First-principles data

| crystal | space group | case | experimental value | functional | result |
|---|---|---|---|---|---|
| InGaSi<sub>2</sub>Te<sub>6</sub> | #146 | - | - | r²SCAN+rVV10 | theoretical density 5.55 g/cm3; E<sub>compound</sub> − E<sub>competing</sub> phases 22 meV atom⁻¹; cohesive energy per atom 3.27 eV/atom |
| CaLuTe<sub>2</sub> | #166 | - | - | r²SCAN+rVV10 | cell volume per atom 29.0 Å3/atom |
| BaMg<sub>2</sub>Pd | #63 | - | - | r²SCAN | theoretical density 4.43 g/cm3; E<sub>compound</sub> − E<sub>competing</sub> phases -24 meV atom⁻¹; cohesive energy per atom 2.82 eV/atom; D(E<sub>F</sub>) 0.60 per eV per atom |
| Nb<sub>2</sub>RhH<sub>2</sub> | #139 | - | - | GGA-PBE | net spin moment 0.00 μB/atom |
| SnWO<sub>4</sub> (stannous tungstate) | #9 | - | SnWO4 (β (cubic), P213): band gap 2.7 eV (direct, approximate) | HSE | theoretical energy gap 1.98 eV |
| LuCuSeS | #11 | - | - | r²SCAN+D4 | effective mass of electrons 0.73 m0 |
| ZrSnO<sub>3</sub> | #160 | - | - | r²SCAN | electronic dielectric permittivity ε<sub>el</sub> (r2SCAN meta-GGA) 5.33 |
| antifluorite dirhodium phosphide | - | - | - | r²SCAN | lowest principal value of ρ<sub>e</sub>-ph at 300 K from the r2SCAN functional 3.93 μΩ-cm; ρ<sub>max</sub>/ρ<sub>min</sub> over crystal directions in r2SCAN 1; phonon contribution to the resistivity at 77 K (Ziman formula, r2SCAN meta-GGA) 0.51 μΩ-cm; temperature coefficient of resistivity (TCR) due to electron-phonon scattering at 300 K, calculated with r2SCAN 0.38 % per K; electron transport lifetime τ<sub>tr</sub> at 300 K (Drude model, r2SCAN) 26.5 fs; unscreened plasma frequency ω<sub>p</sub> from the r²SCAN functional 6.85 eV |
| antiperovskite Ni<sub>3</sub>GaC | - | - | - | r²SCAN | spectral bandwidth of optical hyperbolicity 0.00 eV; metric chroma (C*) 11; L* value 68; a* (CIE 1976 L*a*b*) 0.00; b* color value (+ yellow, − blue) 11; lowest principal plasma energy 4.06 eV |
| TiH<sub>3</sub> (titanium trihydride) | #225 | - | - | r²SCAN | TDDFT absorption depth at 30.4 nm 11.9 nm; TDDFT absorption depth at 58.4 nm 10.4 nm; 30.4 nm reflectivity calculated with time-dependent DFT 1.13 %; 58.4 nm reflectivity calculated with time-dependent DFT 29.1 % |
| Cs2PtCl3F3 | R3m | - | - | r²SCAN+rVV10 | net spin moment 0.00 μB/atom |
| Y<sub>3</sub>RhCu | #146 | - | - | r²SCAN | ΔE<sub>f</sub> -0.46 eV/atom |
| BaScO<sub>2</sub>F | #123 | - | - | HSE06+D3 | ΔE<sub>f</sub> -3.67 eV/atom |
| KAuI2 | I-42m | - | - | r²SCAN+rVV10 | dn_avg/dP 113.98 10⁻³ per GPa; maximum acousto-optic figure of merit M<sub>2</sub> for longitudinal waves 652.2 10⁻¹⁵ s³/kg; highest value of the Brillouin figure n⁷p²/(ρv) 3545.3 10⁻⁹ m² s/kg |
| BaGeSiH | #129 | - | - | r²SCAN | theoretical density 4.62 g/cm3; E<sub>compound</sub> − E<sub>competing</sub> phases 104 meV atom⁻¹; cohesive energy per atom 3.60 eV/atom; D(E<sub>F</sub>) 0.17 per eV per atom |
| Tm2NiPd3Sn2 | Pn-3m | - | - | r²SCAN | ΔE<sub>f</sub> -0.81 eV/atom |
| Ba<sub>3</sub>Mn<sub>2</sub>Cd<sub>4</sub>Sb<sub>6</sub> | #12 | - | - | r²SCAN+rVV10 | theoretical density 6.02 g/cm3; E<sub>compound</sub> − E<sub>competing</sub> phases 21 meV atom⁻¹; cohesive energy per atom 3.06 eV/atom |
| KTlTe<sub>2</sub> | #140 | - | - | r²SCAN+rVV10 | cell volume per atom 34.3 Å3/atom |
| α-Zr<sub>2</sub>N<sub>2</sub>S | - | - | Zr2N2S (P63/mmc): optical gap 2.9 eV (film, nanostructure, 99 nm, ellipsometry) | HSE | theoretical energy gap 1.41 eV |
| NaYSiO<sub>4</sub> (sodium yttrium orthosilicate) | #62 | - | - | r²SCAN | theoretical energy gap 4.98 eV |
| post-perovskite CaPtO<sub>3</sub> | - | - | - | HSE | theoretical energy gap 3.17 eV |
| LaBeB<sub>3</sub>O<sub>7</sub> | #7 | - | - | GGA-PBEsol | static dielectric constant ε<sub>0</sub> 15.1 |
| AuZrN<sub>2</sub> | #194 | - | - | GGA-PBE | ΔE<sub>f</sub> -0.42 eV/atom |
| LaHg<sub>2</sub> | #191 | - | - | r²SCAN | largest site-resolved magnetic moment 0.12 Bohr magnetons; saturation magnetization 0.03 T; Fermi-level spin polarization magnitude 22 %; lowest energy among non-FM spin configurations, referenced to FM 7 meV per magnetic atom |
| CaSb2O4 | P42/mbc | - | - | r²SCAN | net spin moment 0.00 μB/atom |
| Li<sub>3</sub>CoF<sub>5</sub> | #4 | - | - | r²SCAN+U | largest site-resolved magnetic moment 2.64 Bohr magnetons; saturation magnetization 0.00 T; lowest energy among non-FM spin configurations, referenced to FM -1 meV per magnetic atom |
| Li6NiZn2Si3 | Imm2 | wavelength: 555, thickness: 10 | - | GGA-PBEsol | a* (CIE 1976 L*a*b*) -9; b* color value (+ yellow, − blue) -13; metric chroma (C*) 16; α<sub>sol</sub> (flat surface) 44 %; daylight transmittance at a film thickness of 10 nm 38 %; spectral bandwidth of optical hyperbolicity 0.00 eV |
| galenobismutite (PbBi<sub>2</sub>S<sub>4</sub>) | - | - | - | r²SCAN | ΔE<sub>f</sub> -0.50 eV/atom |
| NaEuCl4 | P-1 | - | - | r²SCAN+rVV10 | theoretical density 3.49 g/cm3; E<sub>compound</sub> − E<sub>competing</sub> phases 30 meV atom⁻¹; cohesive energy per atom 3.75 eV/atom |
| TlGa2Cl7 | C2 | - | - | r²SCAN | net spin moment 0.00 μB/atom |
| CaY2GeCl4 | P-3m1 | - | - | r²SCAN | cell volume per atom 27.9 Å3/atom |
| PtAu | R-3m | - | Au0.5Pt0.5 (alloy): resistivity 43.5 μΩ cm (quenched single-phase solid solution, approximate maximum near 50% Au) | GGA-PBEsol | room-temperature resistivity 8.1 μΩ-cm |